Simulation summary

Formula	Space group	System	Theory	Result	lab value
LiLaSb2	P4/nmm, tetragonal	-2.25% isotropic strain within the (001) plane	PBEsol	lattice constant a 4.244 Å; lattice constant c 11.19 Å; density 6.417 g/cm³; mean distance to the nearest neighbour 2.945 Å; shortest distance from La to its first shell of neighbours 3.226 Å; longest distance from La to its first shell of neighbours 3.654 Å	-
WP2	C2/m	-0.5% biaxial strain in the (001) plane	PBE	lattice constant a 8.484 Å; lattice constant b 3.174 Å; lattice constant c 7.522 Å; density 9.224 g/cm³; mean distance to the nearest neighbour 2.391 Å; shortest distance from P to its first shell of neighbours 2.193 Å	WP2 (alpha, monoclinic OsGe2-type, C2/m): a = 8.49, b = 3.162, c = 7.456 Å (single crystal, single-crystal X-ray diffraction, on the paper's own axes); unstrained WP2 (α, C2/m): density 9.3 g/cm³
ordered GaSe0.75S0.25	P3m1, trigonal	17% unlike-species pairs, P3m1 ordering	PBE+D3(BJ)	lattice constant a 3.727 Å; lattice constant c 15.70 Å; density 4.817 g/cm³; mean distance to the nearest neighbour 2.436 Å	-
SnSSe	Cm	-2% biaxial strain in the (001) plane	r²SCAN+D3(BJ)	lattice constant a 13.52 Å; lattice constant b 3.670 Å; lattice constant c 9.049 Å; density 5.286 g/cm³; mean distance to the nearest neighbour 2.607 Å; shortest distance from S to its first shell of neighbours 2.570 Å	-
β-Si3N4	P63/m	-1.2% biaxial strain in the (0001) plane	PBEsol	lattice constant a 7.533 Å; lattice constant c 2.926 Å; density 3.239 g/cm³; mean distance to the nearest neighbour 1.722 Å; shortest distance from Si to its first shell of neighbours 1.718 Å; longest distance from Si to its first shell of neighbours 1.734 Å	unstrained Si3N4 (β, P63/m): a = 7.595 Å, density 3.1 g/cm³ (ceramic, hot-pressed)
TiSO5	Pnma, orthorhombic	-	PBEsol	lattice constant a 11.11 Å; lattice constant b 5.255 Å; lattice constant c 6.588 Å; density 2.762 g/cm³; mean distance to the nearest neighbour 1.561 Å; shortest distance from O to its first shell of neighbours 1.463 Å	a = 10.953, b = 5.152, c = 6.426 Å (298 K, diffraction, on the paper's own axes); TiSO5 (phase not stated): density 2.96 g/cm³
CoNi2Si6	Immm	-	PBEsol	lattice constant a 3.778 Å; lattice constant b 5.349 Å; lattice constant c 11.32 Å; density 5.005 g/cm³; mean distance to the nearest neighbour 2.302 Å; shortest distance from Si to its first shell of neighbours 2.295 Å	-
Sr2Co2VF12	P-1	-	PBE+U	lattice constant a 5.458 Å; lattice constant b 7.149 Å; lattice constant c 7.199 Å	-
WMo2	Fmmm, orthorhombic	+1% uniaxial strain parallel to [010]	PBE	lattice constant a 3.162 Å; lattice constant b 4.531 Å; lattice constant c 13.40 Å; density 13.00 g/cm³; mean distance to the nearest neighbour 2.733 Å; shortest distance from W to its first shell of neighbours 2.739 Å	-
Mo3ReS4Se4	P3m1, trigonal	-1% isotropic strain within the (0001) plane	PBE+D3(BJ)	lattice constant a 3.167 Å; lattice constant c 24.84 Å; density 7.065 g/cm³; mean distance to the nearest neighbour 2.435 Å; shortest distance from S to its first shell of neighbours 2.364 Å; longest distance from S to its first shell of neighbours 2.398 Å	-
wurtzite AlP	P63mc	-	PBE	lattice constant a 3.888 Å; lattice constant c 6.382 Å; density 2.304 g/cm³; mean distance to the nearest neighbour 2.382 Å; shortest distance from P to its first shell of neighbours 2.382 Å; longest distance from P to its first shell of neighbours 2.392 Å	AlP (cubic, F-43m): density 2.4 g/cm³ (300 K)
Li8FeO5F	P63	-	PBE+U	lattice constant a 5.597 Å; lattice constant c 10.88 Å	-
SnSi3O8	Cmmm	-1% biaxial strain in the (001) plane	PBE	lattice constant a 6.033 Å; lattice constant b 6.227 Å; lattice constant c 5.737 Å; density 5.100 g/cm³; mean distance to the nearest neighbour 1.818 Å; shortest distance from O to its first shell of neighbours 1.774 Å	-
ZrTiSi2	Pmn21	-	PBE	lattice constant a 3.727 Å; lattice constant b 6.772 Å; lattice constant c 5.183 Å; density 4.957 g/cm³; mean distance to the nearest neighbour 2.545 Å; shortest distance from Si to its first shell of neighbours 2.443 Å	-
VPt2Se4Te2	C2/m	-	PBE+D3(BJ)	lattice constant a 6.639 Å; lattice constant b 11.19 Å; lattice constant c 5.243 Å; density 8.642 g/cm³; mean distance to the nearest neighbour 2.554 Å; β of the conventional cell 92.41 °	-
Mg2TiGeO6	R3, rhombohedral	-0.8% isotropic strain within the (0001) plane	PBE	lattice constant a 5.022 Å; lattice constant c 13.99 Å; density 4.322 g/cm³; mean distance to the nearest neighbour 1.910 Å; shortest distance from Ge to its first shell of neighbours 1.861 Å; longest distance from Ge to its first shell of neighbours 2.016 Å	-